| crystal | symmetry | case | theory | result | expt. |
|---|---|---|---|---|---|
| tetragonal V5W2Cr | I4/mmm | P = 3 GPa | DFT-r2SCAN | lattice constant a 4.255 Å; lattice constant c 11.90 Å; density 10.39 g/cm³; mean distance to the nearest neighbour 2.577 Å; shortest distance from V to its first shell of neighbours 2.562 Å; longest distance from V to its first shell of neighbours 3.095 Å | - |
| trigonal RbMgBiCl6 | P312 | - | DFT-HSE06 | lattice constant a 6.844 Å; lattice constant c 7.274 Å; density 2.991 g/cm³; mean distance to the nearest neighbour 2.634 Å; shortest distance from Mg to its first shell of neighbours 2.521 Å; longest distance from Mg to its first shell of neighbours 2.521 Å | - |
| triclinic C4H6Cl10Si4 | P-1 | P = 4 GPa | r2SCAN+D3(BJ) | lattice constant a 5.746 Å; lattice constant b 7.652 Å; lattice constant c 8.479 Å; density 2.357 g/cm³; mean distance to the nearest neighbour 1.607 Å; shortest distance from H to its first shell of neighbours 1.091 Å | C4H6Cl10Si4 (P-1): a = 6.19, b = 8.397, c = 9.041 Å (single crystal, 293 K, single-crystal X-ray diffraction, on the paper's own axes) |
| cubic ScNi4Zn | F-43m | - | DFT-r2SCAN | lattice constant a 6.686 Å; density 7.668 g/cm³; mean distance to the nearest neighbour 2.489 Å; shortest distance from Zn to its first shell of neighbours 2.770 Å; longest distance from Zn to its first shell of neighbours 2.895 Å | - |